First-principles data

We ran DFT-r2SCAN on ilmenite zinc metastannate and found that its calculated direct band gap is 2.273 eV. Experiment gives it a band gap of 3.7 eV (powder, optical absorption).